Computed values

PtTe2, sheet by PBEsol => electron affinity χ 4.06 eV
Sn3ZnO4 (space group Cm) by rev-vdW-DF2 => V/N 16.6 Å^3/atom
neodymium cuprate (space group Fmmm) by r2SCAN => largest atomic spin magnetic moment 2.861 μB [experiment: Nd2CuO4 (I4/mmm): ordered moment 1.3 μB (for Nd, 0.4 K, neutron diffraction)]
ordered Cd0.25Zn0.75S0.5Se0.5 (space group P3m1), P = 8 GPa by SevenNet-l3i5+D3(BJ) (machine-learned potential) => V/N 20.3 Å^3/atom
NbMo (space group Pm-3m) by vdW-DF-cx => electronic DOS in a window of about ±0.2 eV centered on the Fermi energy 0.585 states/eV per atom, mean Fermi velocity ⟨vF⟩ 8.478 10⁵ m/s, isotropically averaged Drude plasma energy 8.429 eV, (ρλ)_avg over directions 6.280 10⁻¹⁶ Ω m²
Mo2 Ta2 W1 (space group Fmmm), +1.6% [001] uniaxial strain by PBE => electronic DOS in a window of about ±0.2 eV centered on the Fermi energy 0.556 states/eV per atom
Ca1 O4 Rh2 (space group Fd-3m) by PBE => lattice parameter a 8.945 Å, mass density 5.752 g/cc, mean nearest-neighbour distance 2.100 Å, shortest O–neighbor distance in the first coordination shell 2.077 Å, d_max from O to its first coordination shell 2.237 Å
fcc nickel, biaxially strained by +0.75% in the (001) plane by PBE => electronic DOS in a window of about ±0.2 eV centered on the Fermi energy 1.708 states/eV per atom, mean Fermi velocity ⟨vF⟩ 2.773 10⁵ m/s, spin polarisation of the electronic states near the Fermi level -79.93 %, largest atomic spin magnetic moment 0.669 μB, strain energy 0.906 meV atom⁻¹, mean biaxial stress (tension positive) 1.833 GPa [experiment: unstrained Ni (fcc, Fm-3m): ordered moment 0.6 μB (for Ni, 0 K, neutron diffraction)]